DFT results

Crystal & Symmetry & System & Functional & Volume [Å³/atom] & experiment \\
\hline
WMo & R$\bar{3}$m, No. 166 & - & RPBE & 16.6 & - \\
rubidium hexaiodostannate & Fm$\bar{3}$m, No. 225 & -2.4% biaxial strain in the (001) plane & PET-MAD-S 1.6 (machine-learned potential) & 42.4 & unstrained Rb2SnI6 (Fm-3m): volume 43.36 Å³/atom (diffraction) \\
ferroelectric orthorhombic zirconium dioxide & - & -1% biaxial strain in the (001) plane & rigid-ion Morse (force field) & 11.3 & unstrained ZrO2 (Pca21): volume 11.28 Å³/atom (diffraction) \\
Sr3CaNb2O9 & P-3m1 & - & r²SCAN+rVV10 & 14.0 & - \\
MgCdS2 & R3m & +2% biaxial strain in the (0001) plane & PET-OMat-S (machine-learned potential) & 25.2 & - \\
GeSnO$_3$ & Pm$\bar{3}$m, No. 221 & - & PET-OMAD-S (machine-learned potential) & 12.9 & - \\
beta-germanium telluride & - & - & DFT (LDA) & 25.5 & volume 27.16 Å³/atom (diffraction) \\
MnCoPtNi & Pmmm, No. 47 & +3% biaxial strain in the (001) plane & DFT-PBE & 13.1 & - \\